Computed values

ThNiIn (P-62m), substitutional platinum impurity at the nickel site (next to 3 In and 6 Th), dopant: Pt, 11.1% | r2SCAN+SOC | density of states within about 0.4 eV of the Fermi level: 0.553 states/eV per atom
W3MoSe8 (Pmm2), Br substituting for Se (site 4 of 4), 6.25% Br | DFT-LDA (remark: doubtful) | net spin moment of the cell: 0.006 μB | largest spin moment on one atom: 0.003 μB
lithium telluride, film, in (111) orientation,, about 11 Å thick, with sodium in place of the outermost lithium | SCAN | ionization energy: 2.89 eV
Li4GeS2O2 (Cmcm) | DFT-LDA | mean electron effective mass: 0.70 m_e
Au<sub>4</sub>Al<sub>5</sub>Zn<sub>3</sub> (P-42m), neutral oxygen interstitial defect, 24-atom supercell, referenced to the pure elements | MACE-MPA-0 (machine-learned potential) | formation energy: -2.40 eV
Pt<sub>2</sub>Ni<sub>2</sub>Pd (Cm) | GGA-PBEsol | volume: 13.2 Å³/atom
ordered W<sub>0.5</sub>Mo<sub>0.5</sub>S<sub>2</sub> (R3m) | HSE | theoretical widest gap near the Fermi level: 1.354 eV | theoretical gap between filled and empty levels: 1.354 eV; vs expt.: W0.5Mo0.5S2 (R3m): optical gap 1.87 eV (nanostructure, 1 layer, 295 K, reflectance contrast)
Li2Ga2TeSe3 (Fmm2) | PET-OMat-S (machine-learned potential) | shear modulus (Hill average): 17.27 GPa | Young's modulus (Hill average): 44.49 GPa | highest zone-centre vibration of the computed cell: 345.2 cm⁻¹ | energy of mixing from LiGaSe2 and LiGaTe2 in the P-4m2 structure: 8.493 meV/atom | Poisson's ratio (Hill average): 0.288 | longitudinal speed of sound in a polycrystal: 3.693 km/s